Within PBE, cubic ordered SrHf₀.₅Ti₀.₅O₃ (space group #225) (+0.8% biaxial strain parallel to (111)) is found to have a cell volume per atom of 13.3 Å3/atom. Within GFN1-xTB (tight binding), WMoS2Se2 (space group P-6m2) (+3% biaxial strain in the (0001) plane) is found to have a cell volume per atom of 19.1 Å3/atom. cubic Fe₄N (space group #221) (under uniaxial strain of -0.5% in the [001] direction) was studied in PBEsol (remark: doubtful), where its cell volume per atom equals 10.1 Å3/atom. In the lab, unstrained Fe4N (P-43m) shows a volume of 10.89 Å³/atom (diffraction). Within PBEsol, NaSnP (space group P63mc) is found to have a cell volume per atom of 25.1 Å3/atom. monoclinic Ge₂BiSbTe₅ (space group #8) (+0.8% biaxial strain parallel to (001)) was studied in PET-MAD-S 1.6 (machine-learned potential), where its cell volume per atom equals 33.1 Å3/atom. Within PBE, ScVGe4 (space group F222) (+1% biaxial strain in the (010) plane) is found to have a cell volume per atom of 16.8 Å3/atom. Within r2SCAN, cubic LiPdAl₂ (space group #225) is found to have a cell volume per atom of 14.0 Å3/atom. Experiment gives LiPdAl2 (Fm-3m) a volume of 13.81 Å³/atom (diffraction). Y2C3 (space group I-43d) (+0.75% biaxial strain in the (001) plane) was studied in SevenNet-0 (machine-learned potential), where its cell volume per atom equals 14.3 Å3/atom. orthorhombic CrTeMoO₉ (space group #38) was studied in PBE, where its cell volume per atom equals 13.8 Å3/atom. Within PBE+U, orthorhombic CaMn₃Pt₄O₁₂ (space group #71) is found to have a cell volume per atom of 11.6 Å3/atom. MnFe3 (space group Pm-3m) (+1.5% biaxial strain in the (001) plane) was studied in MACE-MPA-0 (machine-learned potential), where its cell volume per atom equals 11.2 Å3/atom. Li3AgCr2F12 (space group P-3) was studied in PBE+U, where its cell volume per atom equals 12.2 Å3/atom. Within PBEsol, hexagonal ordered Ta₀.₅Nb₀.₅N (space group #187) (6 GPa) is found to have a cell volume per atom of 10.3 Å3/atom. Within GFN1-xTB (tight binding), hexagonal NbSSe (space group #187) (-1.5% biaxial strain parallel to (0001)) is found to have a cell volume per atom of 16.0 Å3/atom. Within PET-OMat-S (machine-learned potential), orthorhombic IrTiSi₂ (space group #31) is found to have a cell volume per atom of 15.2 Å3/atom. Within PBE, VFe6Co5 (space group Cmmm) (remark: doubtful) is found to have a cell volume per atom of 11.7 Å3/atom.